Computed values

Co1 Ge2 Tb1 (space group Cmcm)
functional: PBE
volume per atom: 17.9 Å^3/atom

C2 N1 Y1 Zr5 (space group P3m1)
functional: r2SCAN
volume per atom: 17.7 Å^3/atom

K2 Mo1 Te4 (space group I-42m)
functional: PBE
volume per atom: 43.4 Å^3/atom

As1 Tl1 (space group C2/m)
functional: r²SCAN+rVV10
volume per atom: 27.2 Å^3/atom

Ag1 H3 Rb2 (space group P21/c)
functional: r2SCAN
volume per atom: 23.2 Å^3/atom

Li3CuO2 (space group Cmme)
functional: r²SCANh
volume per atom: 9.0 Å^3/atom

Fe1 H2 Sc2 (space group I4/mmm)
functional: r2SCAN
volume per atom: 12.5 Å^3/atom

As1 Cl3 O2 (space group Pc)
functional: r²SCAN+D4
volume per atom: 24.9 Å^3/atom

Ag2 O4 Sr1 (space group I41/a)
functional: r2SCAN
volume per atom: 13.8 Å^3/atom

alpha-cobalt metal
functional: PBE
volume per atom: 10.9 Å^3/atom
experimental value: volume = 11.07 Å³/atom (diffraction)

La1 Rh1 Sn1 (space group P-62m)
functional: r2SCAN
volume per atom: 23.0 Å^3/atom

Ba2 Nb1 O6 Pr1 (space group P21/c)
functional: r2SCAN
volume per atom: 16.1 Å^3/atom
experimental value: volume = 15.77 Å³/atom (diffraction)